Simulation summary

| formula | symmetry | functional | remark | result | experiment |
|---|---|---|---|---|---|
| monoclinic Al$_{6}$TbTh$_{2}$ | C2/m | r2SCAN | - | volume 23.0 A^3/atom | - |
| tetragonal O$_{6}$SY$_{2}$ | I$\bar{4}$2m | HSE06 | - | calculated bandgap 7.04 eV | - |
| Si: the Si(001) surface with 3 O added, structure 284c60 | - | Our DFT code (PBEsol) | - | energy relative to the starting structure -4.29 eV | - |
| LaMgSi | P63/mmc | r2SCAN | - | mass density 4.20 g/cc; energy relative to competing phases 85 meV/atom; cohesive energy per atom 3.96 eV atom⁻¹; total DOS at the Fermi energy 0.40 per eV per atom | - |
| threefold-coordinated F next to Ti in HfO$_{2}$ at Δμ(O) = −4.5 eV | - | VASP (HSE06 single points, Freysoldt) | Fermi level 2 eV below the conduction edge | energy of formation -1.43 eV | - |
| orthorhombic Ba$_{3}$Ca$_{2}$LaSi$_{3}$ | Pmmn | PBE | - | total magnetic moment per atom 0.00 μB per atom | - |
| orthorhombic BBaN$_{2}$Na | Cmcm | PBE | - | mass density 3.74 g/cc; energy relative to competing phases 52 meV/atom; cohesive energy per atom 4.74 eV atom⁻¹ | - |
| hardystonite (Ca$_{2}$O$_{7}$Si$_{2}$Zn) | - | r2SCAN+rVV10 | - | volume 12.5 A^3/atom | volume = 12.80 Å³/atom (diffraction) |